[vdW-DF] HfTaSSe3 in Cm (remark: doubtful: it includes the strain energy of another functional's geometry): ΔEf = -1.11 eV/atom
[DFT (PBE)] ruthenium nickel silicide (RuNiSi₄) in P4/mmm, #123 (remark: doubtful: it includes the strain energy of another functional's geometry): ΔEf = -0.29 eV/atom
[PET-OMAD-S+D3(BJ) (machine-learned potential)] hafnium titanium tin sulfide (Hf₂TiSnS₈) in P2/m, #10: ΔEf = -1.34 eV/atom
[DFT (PBE)] Ca-Pt-Zn compound Ca₂PtZn in Amm2, #38: ΔEf = -0.65 eV/atom
[RPBE] scandium gallium indium nitride (ScGaInN₃) in Pm, #6 (remark: doubtful: it includes the strain energy of another functional's geometry): ΔEf = -0.28 eV/atom
[SevenNet-0 (machine-learned potential)] magnesium nickel carbide (Mg₃NiC₄) in Immm, #71 (remark: doubtful: it relaxed to a cell whose proportions differ from the given one's by over 8%): ΔEf = 0.08 eV/atom
[DFT-LDA] ordered Sn₀.₃₇₅Si₀.₁₂₅Ge₀.₅ in R3, #146 (remark: doubtful: it includes the strain energy of another functional's geometry): ΔEf = 0.16 eV/atom
[rev-vdW-DF2] Ga2Al2Se3S3 in Cm (remark: doubtful: it includes the strain energy of another functional's geometry): ΔEf = -0.78 eV/atom
[DFT (PBEsol)] iron gallium nitride (Fe₂GaN) in P2₁, #4: ΔEf = -0.03 eV/atom
[PBEsol+D3] ordered In₀.₅Ga₀.₅S in R3m, #160, 2D slab, 1-layer-thick film: ΔEf = -0.59 eV/atom
[DFT (PBEsol)] disilicon dinitride oxide in Cmc2₁, #36: ΔEf = -1.77 eV/atom; vs experiment: formation enthalpy -888 kJ/mol (powder, 298.15 K, Knudsen-cell mass spectrometry)
[DFT-LDA] yttrium molybdenum selenide (YMoSe₃) in P3m1, #156, 2D slab, 1-layer-thick film: ΔEf = -0.70 eV/atom
[SevenNet-l3i5 (machine-learned potential)] manganese nickel selenide (MnNiSe₂) in R3m, #160 (remark: doubtful: it includes the strain energy of another functional's geometry): ΔEf = -0.24 eV/atom
[DFT (PBE)] ordered TiSi₀.₅Ge₀.₅ in P6̄m2, #187 (remark: doubtful: it includes the strain energy of another functional's geometry): ΔEf = -0.39 eV/atom
[DFT (PBE)] brookite (titania): ΔEf = -3.05 eV/atom; vs experiment: formation enthalpy -941.8 kJ/mol (brookite, 298 K)
[DFT-LDA] Ti2C in R-3m (remark: doubtful: it includes the strain energy of another functional's geometry): ΔEf = -0.69 eV/atom
[DFT (r2SCAN)] Pb2Si2GeC3 in Fmm2 (remark: doubtful: it includes the strain energy of another functional's geometry): ΔEf = 0.72 eV/atom
[PW91] ordered CdS₀.₈Se₀.₂ in R3m, #160 (remark: doubtful: it includes the strain energy of another functional's geometry): ΔEf = -0.67 eV/atom
[PET-OMAD-S (machine-learned potential)] Ga7As4Sb3 in R3: ΔEf = -0.22 eV/atom
[DFT (r2SCAN)] potassium aluminum telluride (KAlTe₂) in I4/mcm, #140 (remark: doubtful: it includes the strain energy of another functional's geometry): ΔEf = -0.95 eV/atom
[rev-vdW-DF2] La-Pt-In-Ga compound La₃Pt₃InGa₂ in Amm2, #38 (remark: doubtful: it includes the strain energy of another functional's geometry): ΔEf = -0.98 eV/atom
[MACE-MPA-0 (machine-learned potential)] hafnium zirconium tantalum sulfide (HfZr₂TaS₈) in P2, #3 (remark: doubtful: it includes the strain energy of another functional's geometry): ΔEf = -1.38 eV/atom
[DFT-LDA] Cu₅PdP₂As₂ in Fmm2, #42 (remark: doubtful: it includes the strain energy of another functional's geometry): ΔEf = 0.05 eV/atom
[DFT (PBEsol)] AuZn in P63/mmc: ΔEf = -0.12 eV/atom; vs experiment: AuZn (Pm-3m): formation enthalpy -46.1 kJ/mol (298 K)
[PET-MAD-S 1.6+D3(BJ) (machine-learned potential)] BiSbTe3 in C2/m: ΔEf = -0.22 eV/atom
[MS2] gamma-silicon nitride in Fd3̄m, #227 (remark: doubtful: it includes the strain energy of another functional's geometry): ΔEf = -0.96 eV/atom; vs experiment: formation enthalpy -776 kJ/mol, or -1.149 eV/atom (powder, oxide melt drop solution calorimetry)
[BLYP] WSiC₂ in P6₃mc, #186 (remark: doubtful: it includes the strain energy of another functional's geometry): ΔEf = 0.19 eV/atom
[PBE+D3(BJ)] niobium tin sulfide (NbSnS₄) in P2/m, #10: ΔEf = -0.77 eV/atom
[DFT (PBE)] CsCl-type MgRh in Pm-3m: ΔEf = -0.44 eV/atom
[PBEsol+D3(BJ)] germanium diselenide in Fdd2, #43 (remark: doubtful: it includes the strain energy of another functional's geometry): ΔEf = -0.16 eV/atom; vs experiment: GeSe2 (P21/c): formation enthalpy -102 kJ/mol (by combustion calorimetry in fluorine)
[DFT (PBE)] Y-Pb compound YPb₃ in Pm3̄m, #221: ΔEf = -0.30 eV/atom; vs experiment: formation enthalpy -112.1 kJ/mol (direct isoperibol calorimetry)
[DFT-LDA] titanium chromium selenide (TiCrSe₂) in P3̄m1, #164 (remark: doubtful: it includes the strain energy of another functional's geometry): ΔEf = -0.66 eV/atom